DFT results

- Hg3Te2Cl2 (space group I213): r²SCAN mean electronic relative permittivity 6.354, long-wavelength refractive index (mean over directions) 2.521, birefringence (extraordinary less ordinary index) 0.000 [experiment: refractive index = 2.68 (at 700 nm, measured dispersion)]
- CaAlNbIr2 (space group I-4m2): GGA-PBEsol resistivity times mean free path, ρλ (in the basal plane) 15.72 10⁻¹⁶ Ω m², resistivity times mean free path, ρλ (along c) 12.92 10⁻¹⁶ Ω m², Poisson's ratio (Hill average) 0.386, longitudinal speed of sound in a polycrystal 4.508 km/s, transverse speed of sound in a polycrystal 1.940 km/s, elastic Debye temperature 244.8 K
- AuCuPd2V6 (space group Amm2), uniaxial strain ∥ [001]: -3%: HSE06 density of states within about 0.2 eV of the Fermi level 0.542 states/eV per atom, energy relative to the unstrained cell 3.903 meV/atom, uniaxial stress, positive in tension -2.966 GPa
- GeLaRh (space group P-6m2), in the LaNiGe lattice: GGA-PBEsol calculated band gap 0.00 eV
- Mo5Ta3 (space group Fmmm), in the W3Mo5 lattice: r²SCAN mean distance to the nearest neighbour 2.735 Å, mean distance from the Ta site to its 8 nearest neighbours 2.735 Å
- CaCdHN (space group P63mc): PBEsol+D3(BJ)-ATM lowest optical phonon at the zone centre (negative if imaginary) 51.40 cm⁻¹, mean electronic relative permittivity 6.797, long-wavelength refractive index (mean over directions) 2.607
- HfZr2 (space group P6/mmm): HSE03 lowest optical phonon at the zone centre (negative if imaginary) 104.4 cm⁻¹
- LaLuS2 (space group R3m): LDA (VWN) calculated band gap 0.00 eV
- CoGeIrTi (space group I-4m2): HSE06 volume 13.2 Å³/atom
- GaLu3N (space group Pm-3m), in the Sc3GaN lattice: vdW-DF2 calculated band gap 0.00 eV
- RuSi3Sr (space group I4mm), in the SrRuGe3 lattice: OFR2 density of states within about 0.2 eV of the Fermi level 0.577 states/eV per atom
- InSe3Y (space group Pnma): GAM (remark: doubtful: it includes the strain energy of another functional's geometry) formation energy -0.75 eV/atom
- BaAsF (space group Cmcm): HSE06 bulk modulus 46 GPa
- TiIrRhGa (space group I-4m2): r²SCAN density of states within about 0.2 eV of the Fermi level 0.254 states/eV per atom, mean Fermi velocity 6.947 10⁵ m/s, Drude plasma energy (mean over directions) 4.856 eV, Drude plasma energy (in the basal plane) 1.794 eV, Drude plasma energy (along c) 8.018 eV, resistivity times mean free path, ρλ (mean over directions) 15.01 10⁻¹⁶ Ω m²
- IrTi (space group Cmmm), biaxial ε∥ = -0.75%, (001) plane: r²SCAN density of states within about 0.2 eV of the Fermi level 0.652 states/eV per atom, mean Fermi velocity 3.773 10⁵ m/s, energy relative to the unstrained cell 2.614 meV/atom, mean in-plane stress, positive in tension -3.744 GPa
- CdO6Zn5 (space group P3m1): r²SCAN volume 12.5 Å³/atom
- SrO (strontium oxide) (space group P63/mmc): GLLB-SC calculated band gap 6.41 eV [experiment: SrO (Fm-3m): band gap = 5.8 eV]
- In6P5As (space group P-4m2): GGA-PBEsol elastic constant C13 51.31 GPa, elastic constant C33 91.66 GPa, elastic constant C44 41.53 GPa, Poisson's ratio (Hill average) 0.292, Vickers hardness (empirical estimate) 4.724 GPa, longitudinal speed of sound in a polycrystal 4.655 km/s
- Cd3S4Se2Zn3 (space group P3m1): r²SCAN electron effective mass 0.15 m_e
- Cs2K2Sb2Zn (space group R-3m): HSE06 lowest optical phonon at the zone centre (negative if imaginary) 24.83 cm⁻¹
- Al3AsInP3 (space group Amm2): HSE06 density 3.383 g/cm³, mean distance to the nearest neighbour 2.397 Å, lattice constant a 3.981 Å, lattice constant b 7.965 Å, lattice constant c 11.26 Å, mean distance from Al to its 4 nearest neighbours 2.410 Å
- O4VZr (space group Pc): GGA-PBEsol formation energy -2.92 eV/atom
- HgMg2N2 (space group C2/m): r²SCAN electron effective mass 0.30 m_e
- BeMn3S4 (space group Cm): r²SCAN highest zone-centre vibration of the computed cell 569.5 cm⁻¹, largest spin moment on one atom 4.221 μB
- Cu2InY2 (space group Immm), in the Y2Ir2In lattice: GGA-PBEsol calculated band gap 0.00 eV
- SrHfO3 (strontium hafnate) (space group Cmcm): DD-r²SCANH+SOC calculated band gap 5.71 eV [experiment: SrHfO3 (cubic perovskite, Pm-3m): band gap = 6.1 eV]
- IrMo2Si3 (space group P4/mmm), biaxial ε∥ = +2%, (110) plane: HSE06 calculated band gap 0.00 eV
- Bi2La2LuPSbY (space group Pm): r²SCAN volume 31.1 Å³/atom
- RhScTi (space group P-62m): HSE06 bulk modulus 129 GPa
- L10 FePt (space group P4/mmm), +2% uniaxial strain along [100]: PET-OMat-S (machine-learned potential) (remark: without LO-TO splitting) highest zone-center phonon 217 cm-1
- trigonal BaSi2 (space group P-3m1), -0.75% biaxial strain in the (10-10) plane: GGA-PBEsol lowest optical phonon at the zone centre (negative if imaginary) 146.1 cm⁻¹
- CNZr4 (space group I-4m2), in the Ti4CN lattice: WC density of states within about 0.2 eV of the Fermi level 0.428 states/eV per atom